zircon VGdO4 by r²SCAN => calculated energy band gap 3.38 eV
pyrite-type OsTe2, on the r2SCAN structure by r2SCAN with its own U and V => calculated energy band gap 0.48 eV
iridarsenite (IrAs2) (space group P21/c) by LAK => calculated energy band gap 0.85 eV; vs observed: optical gap = 1.0 eV (298 K, approximate)
alpha-CuN3, on the r2SCAN structure by B3LYP => calculated energy band gap 2.73 eV; vs observed: band gap = 4.17 eV
NaScSe2O6 (space group No. 62) by HSE06+D3 => calculated energy band gap 5.36 eV; vs observed: optical gap = 5.5 eV (298 K, UV-vis diffuse reflectance)
colquiriite AlCaLiF6 by SCAN => calculated energy band gap 8.77 eV; vs observed: optical gap = 10.7 eV (optical absorption edge)
zinc-blende InP (space group F-43m), on the r2SCAN+rVV10 structure by LC-ωPBE => calculated energy band gap 5.90 eV; vs observed: band gap = 1.34 eV (298 K)
skutterudite CoAs3 (space group Im-3) by HSE06+D3 => calculated energy band gap 0.52 eV; vs observed: band gap = 0.18 eV (polycrystal, approximate, thermal activation, hot-pressed, Hall coefficient vs temperature)
NbCuCs2Se4 (space group No. 70), on the r2SCAN+rVV10 structure by TASK => calculated energy band gap 2.23 eV
orthorhombic ZrSrO3 (space group No. 62) by HSE06+D3 => calculated energy band gap 5.42 eV
Nd3Te4 (space group No. 220) by r2SCAN0 (remark: 4f levels left out) => calculated energy band gap 0.00 eV
rock-salt LaN (space group Fm-3m) by PBE0 => calculated energy band gap 1.42 eV
zinc-blende CuI by HSEsol => calculated energy band gap 2.58 eV; vs observed: band gap = 3.12 eV (γ, zincblende, 0 K, direct)
NbTbBa2O6 (space group No. 87) by HSE06+D3 (remark: 4f levels left out) => calculated energy band gap 4.72 eV
Nb2Tl4S11 (space group No. 2) by revPBE (remark: it relaxed far from the starting structure) => calculated energy band gap 1.40 eV
In2La2BaSe7 (space group No. 55) by r2SCAN0 => calculated energy band gap 2.57 eV